compound	space group	system	measured	functional	remark	result
Cu2InGaO4	P-3m1	+1% uniaxial strain along [0001]	-	MACE-MPA-0+D3(BJ) (machine-learned potential)	-	E_strain 1.130 meV/atom; tension-positive uniaxial stress 2.867 GPa
Cs₂NaBiI₆	I4/mmm	-	-	PBE+D3	-	calculated energy gap 1.91 eV
ordered Hf₀.₈Zr₀.₂N	R3̄m	at 15 GPa	-	PBEsol	-	mean atomic volume 10.9 A^3/atom
2H-lead diiodide	-	-2.25% biaxial strain in the (0001) plane, other dimensions held	PbI2 (P-3m1): highest zone-centre phonon 93.97 cm⁻¹ (film, Raman spectroscopy)	PBE+D3(BJ)	without LO-TO splitting	highest Γ-point phonon frequency 117 cm⁻¹
Ga4PAs2Sb	P3m1	-	-	GFN1-xTB (tight binding)	-	arithmetic mean of the Voigt and Reuss shear moduli 26.70 GPa; Hill-averaged Young's modulus 69.57 GPa; C11 95.03 GPa; C12 45.55 GPa; C13 30.88 GPa; C33 125.1 GPa
Ta3Nb4N7	C2/m	at 1.5 GPa	-	r2SCAN	-	DOS within ~0.4 eV of EF 0.368 states/eV per atom
Hf3ZrO8	Pmm2	+0.75% biaxial strain in the (100) plane	-	WC	-	mh* (harmonic average over directions) 1.171 m_0
Ru2PtNi	P3m1	-	-	SevenNet-0 (machine-learned potential)	-	arithmetic mean of the Voigt and Reuss shear moduli 64.59 GPa; Hill-averaged Young's modulus 180.9 GPa; C11 391.0 GPa; C12 268.7 GPa; C13 238.2 GPa; C33 450.5 GPa
ordered Sb₂S₁.₅Se₁.₅	-	two-dimensional structure	-	LDA	-	IP 5.83 eV
Li₁₂Ga₄SO₁₁	Amm2	-	-	PBEsol	-	ρ_calc 3.151 g/cm3; average nearest-neighbor distance 1.905 Å; lattice parameter a 3.541 Å; lattice constant b 13.00 Å; cell length c 13.05 Å; mean distance between the gallium site and the 4 closest atoms 1.958 Å
titanium(III) nitride	-	+1% uniaxial strain along [001]	-	PBE+D3(BJ)-ATM	-	total DOS at the Fermi energy 0.418 states/eV per atom; average Fermi velocity 7.168 10⁵ m/s; E_strain 1.763 meV/atom; tension-positive uniaxial stress 5.871 GPa
TaGe	P6₃/mmc	-	-	PBE	-	mean atomic volume 22.3 A^3/atom
ordered Sn₀.₇₅Ge₀.₂₅O₂	C2/m	-1.6% uniaxial strain along [010]	-	PBE0@PBE	-	calculated minimum direct band gap 3.553 eV
In2SbAs	P-4m2	+3% biaxial strain in the (001) plane	-	PBEsol	-	average in-plane stress (σxx + σyy)/2 (tensile > 0) 1.733 GPa
WMoSe6	Amm2	-	-	rVV10	-	ρ_calc 6.108 g/cm3; average nearest-neighbor distance 2.420 Å; lattice parameter a 4.960 Å; lattice constant b 4.875 Å; cell length c 16.95 Å; mean radius of the first coordination shell around the selenium site 2.503 Å
Mg2PdZn	P4/mmm	-3% uniaxial strain along [110]	-	LDA	doubtful	average Fermi velocity 8.673 10⁵ m/s; E_strain 5.065 meV/atom
indium gallium zinc oxide	R3m	+1.5% biaxial strain in the (0001) plane, other dimensions held	-	PBE+D3(BJ)	doubtful	mh* (harmonic average over directions) 0.920 m_0
ordered ZnS₀.₆₂₅Se₀.₃₇₅	P3m1	-	-	PET-OMat-S (machine-learned potential)	-	C44 26.66 GPa
1T-tantalum(IV) telluride	P3̄m1	-	-	LDA	doubtful: it includes the strain energy of another functional's geometry	structural energy difference relative to the C2/m form 56.14 meV/atom
Fe₃Ni	Pm3̄m	-	-	LDA	doubtful	mean atomic volume 9.7 A^3/atom
ordered Hf₀.₅Zr₀.₅O₂	R3̄m	-	-	GW (G0W0 from PBE)	-	calculated energy gap 4.92 eV
HfZrN₂O	Cm	+3% biaxial strain in the (010) plane	-	r2SCAN	-	CBM effective mass 2.05 m_0
Ta₃Hf₂C₅	I4/mmm	-	-	PET-MAD-S 1.6 (machine-learned potential)	-	arithmetic mean of the Voigt and Reuss shear moduli 153.3 GPa; Hill-averaged Young's modulus 379.8 GPa; C11 444.3 GPa; C12 209.2 GPa; C13 72.10 GPa; C33 581.7 GPa
CaZrIn3Sn3	P4mm	-	-	PBE	-	mean atomic volume 25.3 A^3/atom